Calculated properties

Calculations on InGaAl2N4 in C2/m, No. 12 (5 GPa) with G0W0+BSE yield a n(589 nm) with excitonic effects of 2.480.
Calculations on Hg3ZnSe2Te2 in Amm2, No. 38 with r²SCAN yield a lattice parameter a of 4.406 angstrom, a unit cell dimension b of 8.897 angstrom, a unit-cell parameter c of 12.51 angstrom, a ρ of 7.319 g/cm3, a ⟨dNN⟩ of 2.642 angstrom and an average distance from Se to its 4 nearest neighbors of 2.657 angstrom.
Calculations on Zn6S3Se2Te in P3m1, No. 156 (biaxial ε∥ = -0.75%, (0001) plane) with r²SCAN yield a min. optical phonon freq. at Γ (imag. as negative) of 32.30 cm⁻¹.
With GGA-PBEsol, we obtain for Ag2Al2S2TeSe in P1, No. 1 a B0 of 62 GPa.
Calculations on SnGeTiO6 in P312, No. 149 with HSE yield a theoretical min. direct gap of 4.279 eV.
With GGA-PBEsol, we obtain for YScInN3 in P2/m, No. 10 a theoretical band gap of 1.04 eV.
With TPSS, we obtain for MgTiRuIr in F-43m, No. 216 a ΔEf of -0.53 eV/atom.
In experiments on TaS2 (2H, P63/mmc), the highest zone-centre phonon is 400 cm⁻¹ (Raman spectroscopy). With LDA, we obtain for 1T-TaS2 in P-3m1 (remark: without LO-TO splitting) a maximum zone-center phonon frequency (no LO-TO splitting) of 380 cm⁻¹.
With PBEsol+SOC, we obtain for CdCo3Ge2 in P6/mmm, No. 191 a magnetization M of 0.16 μ_B/atom.
Calculations on ScZn2SbO6 in R3, No. 146 (uniaxial strain ∥ [0001]: +3.6%) with r²SCAN yield a V/N of 11.3 Å³ per atom.
With r²SCAN, we obtain for CsK2ScP2O8 in P-3m1, No. 164 (uniaxially strained by +2.4% along [11-20], zero transverse strain) (remark: without LO-TO splitting) a maximum zone-center phonon frequency (no LO-TO splitting) of 1152 cm⁻¹.
With r²SCAN, we obtain for Au2ZnSiO4 in I-4, No. 82 (in the unit cell of Ag2ZnSiO4) a ⟨dNN⟩ of 1.861 angstrom and an average Au-site bond length (4 nearest neighbors) of 2.401 angstrom.
With r²SCAN, we obtain for Mg3Pt2ZnSi2 in P3m1, No. 156 a resistivity ρ at 300 K of 19.6 μΩ-cm.
Calculations on Li3TbBi2 in P-3m1 with PET-OMat-S (machine-learned potential) (remark: without LO-TO splitting) yield a maximum zone-center phonon frequency (no LO-TO splitting) of 357 cm⁻¹.
With GGA-PBEsol, we obtain for beta-Sn (uniaxial strain ∥ [100]: +1%) a density of states within about 0.2 eV of the Fermi energy of 0.468 states/eV per atom, an average Fermi velocity of 12.78 10⁵ m/s, an energy difference ΔE with respect to the unstrained lattice of 0.188 meV atom⁻¹ and a uniaxial normal stress (compression negative) of 0.257 GPa.
Calculations on YScPd2 in Fm-3m, No. 225 with HSE yield a V/N of 19.8 Å³ per atom.